Calculated properties

formula, space group, functional, volume [Å³/atom], measured
Hf4 Mo1 Pd3, "P4/mmm, no. 123", PBEsol, 17.7, -
Bi1 O3 Sr1, "R3, no. 146", HSE06, 16.4, Bi1 O3 Sr1 (P21/c): volume 15.38 Å³/atom (diffraction)
N8 Nb7 Ta1, "P-6m2, no. 187", PET-OMat-S (machine-learned potential), 10.9, -
Ba1 Ca2 Mg2 Sn2, "R-3m, no. 166", PBEsol, 30.1, -
Ac1 Cs1 S1 Se1, "R3m, no. 160", PBEsol, 35.6, -
InGaPSb, Pmm2, PBEsol, 26.8, -
Bi1 C1 Pb1 Sc4, "Cmcm, no. 63", r2SCAN, 21.7, -
WC-type hafnium monosulfide, "P-6m2, no. 187", r2SCAN, 17.0, -
BaZnO2, Cmcm, SevenNet-0 (machine-learned potential), 16.2, BaZnO2 (P3121): volume 16.84 Å³/atom (diffraction)
Ni5 Pt3 Si4, "I-42m, no. 121", r2SCAN+rVV10, 13.3, -
MgHgZn2Te4, Fmm2, PBEsol, 30.7, -
Ti4NbGe3, I4/mcm, r2SCAN, 16.1, -
MoReSe4, Cm, rev-vdW-DF2, 20.3, -
Mo3 Nb1 Si2 V2, "C2, no. 5", PBEsol, 14.0, -
As8 V1 W1, "C2, no. 5", SevenNet-0 (machine-learned potential), 20.0, -
S1 Sb2 Y3, "P-3m1, no. 164", r2SCAN+D3(BJ), 26.4, -